Simulation summary

Crystal; Space group; Case; Theory; Remark; Calculated band gap [eV]; experiment
spinel CdGa2O4; Fd-3m; +2% uniaxial strain along [110], other dimensions held; LDA; doubtful: the k-points may have missed a band edge, or a crossing of bands; 1.28; unstrained CdGa2O4 (Fd-3m): band gap 3.5 eV (powder, diffuse reflectance)
AuF2; Pbca; -; LDA; doubtful; 0.00; -
Ga2AlP3; P3m1; -; HSE06@PBE; -; 2.23; -
hexagonal perovskite RbNiCl3; -; -1.5% biaxial strain in the (0001) plane; B3LYP; -; 3.98; -
TaNbVN3; P-6; -3% biaxial strain in the (0001) plane; PBEsol; -; 0.00; -
BaSrRu2O6; Fm-3m; -; LAK; -; 0.00; -
Cd5HgSe5Te; P3m1; -; HSE06; -; 0.60; -
W2MoReTe8; Pm; -; r2SCAN+rVV10; -; 0.00; -
ordered RuGe0.75Sn0.25; R3; -; HSE06; doubtful: the step to a band edge, which was taken from another method's bands, may not hold here; 0.42; -
ordered Mg0.5Zn0.5O; P-4m2; -2% biaxial strain in the (001) plane; GW (G0W0@PBE); -; 3.87; Mg0.5Zn0.5O (alloy): band gap 4.5 eV (film)
TiIrSi2; P21/m; +2% biaxial strain in the (001) plane; LAK; -; 0.00; -
Co2Ni2Cu; R-3m; -1.5% biaxial strain in the (0001) plane; PBEsol; -; 0.00; -
GeSb2Se4; I-4m2; -; mBJ; -; 0.00; -
Ga2CS; R3m; -; GW (G0W0@PBE); -; 1.46; -
Sb2Se2Te; R-3m; -; rev-vdW-DF2; -; 0.16; -
MgGe3O4; Amm2; -; HSE06@PBE; -; 2.00; -